Simulation summary

When MnB4 (Immm) (spins parallel) is calculated with LDA, the volume is 7.0 A^3/atom. Measurements on MnB4 (C2/m) find a volume of 7.33 Å³/atom (diffraction). We ran LDA (VWN) on Ti4CuAl (No. 123) ((110)-plane biaxial strain: -1.5%) and found that its DOS within ~0.2 eV of EF is 0.903 states/eV per atom. We ran G0W0+BSE on C7F5N (Pc) and found that its binding energy of the lowest zero-momentum exciton is 2.266 eV, its lowest bright exciton energy is 4.688 eV and its n_BSE(589 nm) is 1.618. When VPd2Au (P4/mmm) is calculated with r2SCAN, the volume is 15.1 A^3/atom. We ran r2SCAN on Cu2Nb2O7 (C2/m) and found that its electron band mass is 1.75 m0. We ran rVV10 on PCl5 (No. 14) and found that its bulk modulus K is 9 GPa. We ran rVV10 on C15Bi2O15W3 (No. 2) and found that its softest optical mode frequency at q = 0 (negative if unstable) is 16.21 cm-1. We ran r2SCAN on Fe5PtCoNi3 (No. 99) and found that its total magnetic moment per atom is 1.92 Bohr magnetons per atom. When Ni6Pd2Sn3Sb (No. 25) is calculated with v2-sregTM, the DOS within ~0.4 eV of EF is 0.644 states/eV per atom. We ran PBEsol on W2Si (No. 162) ((0001)-plane biaxial strain: -2%) and found that its DOS within ~0.2 eV of EF is 0.454 states/eV per atom, its strain energy is 4.139 meV per atom and its avg. in-plane stress (+ = tension) is -1.549 GPa. We ran r2SCANh on Ag15P4S16Cl3 (No. 220) ((110)-plane biaxial strain: -1.5%) (remark: doubtful: the k-points may have missed a band edge, or a crossing of bands) and found that its calculated band gap Eg is 2.51 eV. When NiGaSn2O6 (R3) is calculated with TM, the calculated band gap Eg is 0.00 eV. We ran DD-RSH-CAM on SrO2 (No. 139) (at p = 3 GPa) and found that its calculated minimum vertical band gap is 6.586 eV. We ran PET-OMat-S (machine-learned potential) on SC16 GaAs ((001)-plane biaxial strain: +0.8%) and found that its volume is 22.2 A^3/atom. Measurements on unstrained GaAs (F-43m) find a volume of 22.59 Å³/atom (diffraction). When Sn2GePb (No. 122) (+0.75% uniaxial deformation along [001]) is calculated with LDA, the DOS within ~0.2 eV of EF is 0.120 states/eV per atom. When Ca2MgHg4Ga3 (No. 115) is calculated with HSE06, the DOS within ~0.2 eV of EF is 0.333 states/eV per atom.